Calculated properties

When CdSnO3 (C2/m) is calculated with HSE06@PBE, the calculated minimum direct band gap is 2.036 eV. In the lab, CdSnO3 (Pnma) shows a band gap of 3.0 eV (powder).

We ran HSE06@PBE on ordered GaTe0.5Se0.5 (Cm, no. 8) and found that its calculated minimum direct band gap is 1.097 eV. Experimentally, GaTe0.5Se0.5 (alloy, monoclinic, C2/m) has a band gap of 1.8 eV (nanostructure, photoluminescence).

When vacancy-ordered double perovskite cesium hexachlorogermanate is calculated with DFT (PBE), the calculated minimum direct band gap is 2.169 eV.

We ran DFT (PBEsol) on ordered Sc0.5In0.5N (P3m1, no. 156) (+1.5% biaxial strain in the (0001) plane, other dimensions held) and found that its calculated minimum direct band gap is 1.337 eV.